Computed values

With DFT (PBE), we obtain for orthorhombic Al₃BSb₂As₂ [Pmm2, orthorhombic] a G_Hill of 36.59 GPa, a polycrystalline Young's modulus (Hill) of 92.32 GPa, a Hill-averaged Poisson ratio of 0.262, an empirical Vickers hardness estimate of 5.525 GPa, an aggregate compressional wave velocity VP of 5.197 km s⁻¹ and an aggregate shear-wave velocity VS of 2.953 km s⁻¹.
When unstrained BaZrO3 (cubic perovskite, Pm-3m) is measured, the highest zone-centre phonon is 516 cm⁻¹ (single crystal, infrared reflectivity with Kramers-Kronig analysis). With DFT (PBE), we obtain for cubic perovskite barium zirconate (-0.8% biaxial strain in the (110) plane) (remark: without LO-TO splitting) a top zone-centre optical mode of 493 cm-1.
With DFT (PBEsol), we obtain for HfTi2O6 [C2] an a-axis lattice constant of 10.27 angstrom, a unit-cell parameter b of 5.726 angstrom, a c lattice constant of 6.385 angstrom, a mass density of 3.275 g/cm³, a ⟨dNN⟩ of 1.821 angstrom and a cell angle beta (conventional cell) of 90.91 °.
With MS2, we obtain for a two-dimensional (2D) nanosheet of GeBi₂Te₄ (+3% biaxial strain in its plane) (remark: doubtful: the gap is so narrow that the bands may be crossed or inverted) a calculated electronic band gap of 0.11 eV.
Calculations on orthorhombic TiTa₂Al₉ [Fmmm, orthorhombic] (+1.5% biaxial strain in the (001) plane, other dimensions held) with DFT (PBEsol) yield a ⟨dNN⟩ of 2.696 angstrom, a minimum distance from Ti to its nearest neighbors of 2.675 angstrom and a longest Ti–neighbour distance in the first coordination sphere of 2.896 angstrom.
With DFT (PBEsol), we obtain for monoclinic GePb₆C [Pm, monoclinic] a cell volume per atom of 27.6 Å^3/atom.
With PET-OMat-S (machine-learned potential), we obtain for rhombohedral ordered Al₀.₅In₁.₅O₃ [R3, rhombohedral] (+1.6% biaxial strain in the (0001) plane) a strain energy Es of 6.418 meV per atom and a mean in-plane normal stress in the tension-positive convention of 5.308 GPa.
Calculations on monoclinic MnNiP₂S₆ [C2, monoclinic] with vdW-DF-cx yield a cell volume per atom of 18.9 Å^3/atom.
With DFT (PBE), we obtain for orthorhombic TiPtSi₂ [Pmn2₁, orthorhombic] a longest Si–neighbour distance in the first coordination sphere of 2.663 angstrom.
Calculations on a two-dimensional (2D) nanosheet of BiSb₃Se₄Te₂ (+1.6% biaxial strain in its plane) with DFT (PBE) yield a strain energy Es of 3.380 meV per atom and an average in-plane stress σ2D (+ tensile, − compressive) of 1.085 N/m.
Experimentally, WO3 (P21/c) has a smallest direct gap of 3.5 eV (direct optical gap, photoelectrochemical). With HSE06@PBE, we obtain for WO3 [P-421m] a calculated lowest direct bandgap of 2.790 eV.
With PET-OMat-S (machine-learned potential), we obtain for orthorhombic Nb₃Ru₆Co₂Ni [Pmm2, orthorhombic] a bulk modulus B of 239 GPa.
Calculations on monoclinic HfVSn₂S₈ [C2/m, monoclinic] (on the lattice of TiVSn2S8) with DFT-LDA yield a magnetic moment per atom of 0.09 Bohr magnetons per atom.
With SCAN, we obtain for LiV2O4 [Fd-3m] (-1.5% uniaxial strain along [001]) a density of states within about 0.4 eV of the Fermi energy of 0.287 states/eV per atom, an electron spin polarization in an energy window around EF of 91.50 % and a highest spin moment of any atom of 1.406 μ_B.
With rVV10, we obtain for cubic BaBrI [F4̄3m, cubic] (at 8 GPa) (remark: without LO-TO splitting) a top zone-centre optical mode of 138 cm-1.
With DFT (r2SCAN), we obtain for cubic LaPbAlNbO₆ [F4̄3m, cubic] an a-axis lattice constant of 7.848 angstrom, a mass density of 7.721 g/cm³, a ⟨dNN⟩ of 2.088 angstrom, a minimum distance from Al to its nearest neighbors of 1.900 angstrom and a longest Al–neighbour distance in the first coordination sphere of 1.900 angstrom.
With DFT (PBEsol), we obtain for orthorhombic MnFePtPd [Cmmm, orthorhombic] (-1% biaxial strain in the (001) plane) a cell volume per atom of 13.6 Å^3/atom.
With DFT (PBEsol), we obtain for LuYNi2In [Amm2] an a-axis lattice constant of 3.583 angstrom, a unit-cell parameter b of 3.822 angstrom, a c lattice constant of 13.98 angstrom, a mass density of 8.608 g/cm³, a ⟨dNN⟩ of 2.599 angstrom and a minimum distance from Lu to its nearest neighbors of 2.736 angstrom.
In experiments on unstrained LiFeO2 (cubic, Fm-3m), the density is 4.368 g/cm³ (single crystal). With DFT (PBE), we obtain for LiFeO2 [P63mc] (+1.5% biaxial strain in the (0001) plane) (remark: not the ground state) an a-axis lattice constant of 2.984 angstrom, a c lattice constant of 9.993 angstrom, a mass density of 4.085 g/cm³, a ⟨dNN⟩ of 2.078 angstrom, a minimum distance from Fe to its nearest neighbors of 2.061 angstrom and a longest Fe–neighbour distance in the first coordination sphere of 2.075 angstrom.
In experiments on unstrained Al2SiO5 (Pnma), the volume is 10.35 Å³/atom (diffraction). With DFT (PBEsol), we obtain for sillimanite (Al2SiO5) [Pnma] (+1.5% biaxial strain in the (100) plane) a cell volume per atom of 10.6 Å^3/atom.
With DFT (PBEsol), we obtain for orthorhombic ordered Ge₀.₂₅Si₀.₇₅O₂ [Cmmm, orthorhombic] (+3% biaxial strain in the (001) plane) (remark: doubtful) a strain energy Es of 18.57 meV per atom.
Calculations on BePbSSe [P3m1] with DFT (PBEsol) yield a formation energy of -0.49 eV/atom.
With MACE-MPA-0 (machine-learned potential), we obtain for tetragonal Hf₅WN₆ [P4/mmm, tetragonal] a formation energy of -1.52 eV/atom.
Calculations on B20 nickel monosilicide [P2₁3, cubic] (-1% uniaxial strain along [001]) with DFT (PBE) yield a density of states within about 0.2 eV of the Fermi energy of 0.345 states/eV per atom, a strain energy Es of 0.281 meV per atom and a uniaxial stress (tension positive) of -0.834 GPa.
With DFT (PBEsol), we obtain for In3GaSb4 [P-43m] (remark: doubtful: it includes the strain energy of another functional's geometry) a formation energy of -0.06 eV/atom.
Calculations on NiSnBr6 [R3] with rev-vdW-DF2 (remark: doubtful) yield a directionally averaged hole effective mass (harmonic mean) of 2.764 mₑ.
With PET-OMat-S (machine-learned potential), we obtain for MnTiP2 [P-3m1] a bulk modulus B of 125 GPa.
With DFT (PBEsol), we obtain for trigonal diniobium carbide (Nb₂C) [P3̄m1, trigonal] a bulk modulus B of 235 GPa.
With PBE+U, we obtain for orthorhombic Rb₄MnPd₃F₁₂ [Cmmm, orthorhombic] an a-axis lattice constant of 8.689 angstrom, a unit-cell parameter b of 17.31 angstrom and a c lattice constant of 4.332 angstrom.
As measured, CdTe (F-43m) has a shear modulus of 14.2 GPa. As measured, CdTe (zincblende, F-43m) has a Young's modulus of 37 GPa. Calculations on wurtzite CdTe [P63mc] with DFT-LDA yield a G_Hill of 13.50 GPa, a polycrystalline Young's modulus (Hill) of 36.95 GPa, a c11 of 66.11 GPa, a c12 of 40.54 GPa and a c13 of 33.15 GPa.
With DFT (PBE), we obtain for orthorhombic ordered Sn₀.₅Si₀.₅O₂ [C222₁, orthorhombic] (remark: doubtful) a Hill-averaged Poisson ratio of 0.052.
Calculations on trigonal Si₆GeC₅ [P31m, trigonal] (-1.5% uniaxial strain along [11-20]) with PBE+D3 yield a calculated lowest direct bandgap of 1.474 eV.